{"formula": "epsilon-indium monoselenide", "case": "Re_In defect (site 2 of 2), 1 in 16", "xc": "HSE06+D3(BJ)", "remark": "doubtful: the moment doesn't fit the electron count, so bands are partly filled on this k-mesh", "computed widest gap in the density of states around E_F [eV]": 0.576, "computed highest occupied to lowest unoccupied eigenvalue gap [eV]": 0.000, "net magnetic moment of the simulation cell (spin only) [μ_B]": 1.5, "maximum site-projected spin moment [μ_B]": 0.947, "experiment": "undoped InSe (P-6m2): band gap = 1.31 eV (4 K, near-band-edge photoluminescence peak)"}